DFT results

r²SCAN predicts that cubic Dy₃Cu₃Sb₄ in I4̄3d (remark: 4f moments left out) has a total magnetic moment per atom of 0.00 μ_B/atom. r²SCAN gives monoclinic U₂Cr₂C₃ in C2/m a ratio of the second-largest to the largest principal plasma energy of 0.84, a flat-surface solar absorptance of 41 %, a luminous transmittance in daylight (10 nm film) of 19 %, a quasi-static Q_LSPR (−ε_1/ε_2) at 633 nm of 0.00, a reflectance at 633 nm of 56 % and a variation of reflectance R with polarisation at 633 nm of 11 points. LDA predicts that trigonal Al₂B in P3̄m1 has an enthalpy of formation of 0.00 eV atom⁻¹. r²SCAN predicts that orthorhombic Li₂Mn₃Co₃NiGe₃ in Imm2 has a bulk modulus K of 127 GPa. r²SCAN+rVV10 predicts that Cs2W3Mo3Te3Se3 in P-6 has a mass per unit volume of 7.41 g/cm³, an energy relative to the most stable decomposition products of 14 meV/atom and an E_coh per atom of 4.93 eV atom⁻¹. r²SCAN gives δ-tantalum nitride a volume of 10.6 A^3/atom. In the lab, TaN (P6/mmm) shows a volume of 11.31 Å³/atom (diffraction). r²SCAN predicts that tetragonal CuBe₂BS₄(101) in P4̄2m (remark: may be polar) has a surface formation energy of 0.61 J/m2. r²SCAN predicts that rhombohedral Cs₄Dy₃BiS₈(0001) in R3̄m has a surface formation energy of 0.42 J/m2. G0W0 with spin-orbit coupling gives monoclinic BaMg₂Ga₂N₄ in Cm a calculated band gap of 3.45 eV. Boltzmann equation in PET-MAD, on a structure that the potential relaxed and DFT didn't gives orthorhombic HfTaFeCuSn₂ in Pmm2 (temperature: 300) a ratio of coherences' conductivity κ_C to total lattice thermal conductivity at 300 K (Boltzmann equation, machine-learned force field) of 0.75 %, a proportion of heat-carrying phonon scattering due to 4-phonon interactions at 300 K (Peierls-Boltzmann equation, machine-learning force field) of 4.0 %, a phonon mean free path at 50% cumulative lattice thermal conductivity at 300 K (BTE, machine-learning potential) of 54.9 nm, a lattice thermal conductivity along the a axis at 300 K from the Boltzmann transport equation with a machine learning interatomic potential of 11.20 W m⁻¹ K⁻¹, a b-axis lattice thermal conductivity at 300 K (machine-learned interatomic potential, phonon BTE) of 11.24 W m⁻¹ K⁻¹ and a lattice thermal conductivity κ_L in the c direction at 300 K from the phonon BTE with a machine learning interatomic potential of 7.87 W m⁻¹ K⁻¹. r²SCAN gives MoRu3Os4 in P-6m2 an enthalpy of formation of -0.05 eV atom⁻¹. r²SCAN+rVV10 gives La3Mg2P2Se2 in R-3m a ratio of the second-largest to the largest principal plasma energy of 1, a flat-surface solar absorptance of 54 %, a luminous transmittance in daylight (200 nm film) of 3 %, a quasi-static Q_LSPR (−ε_1/ε_2) at 555 nm of 0.00, a reflectance at 555 nm of 17 % and a variation of reflectance R with polarisation at 555 nm of 2 points.